According to PET-OMat-S (machine-learned potential), In2ScPd3 (space group P4/mmm) has a volume of 18.1 Å³ per atom. According to DFT (LDA), SnNBr (space group R-3m) has a volume of 18.5 Å³ per atom. At the PET-OMAD-S (machine-learned potential) level, Na3Ag3As2 (space group R-3m) (+3.6% uniaxial strain along [1-100]) shows a volume of 22.9 Å³ per atom. According to r2SCAN+rVV10, MnS2 (space group R-3m) has a volume of 20.1 Å³ per atom. Experimentally, MnS2 (Pa-3) has a volume of 18.76 Å³/atom (diffraction).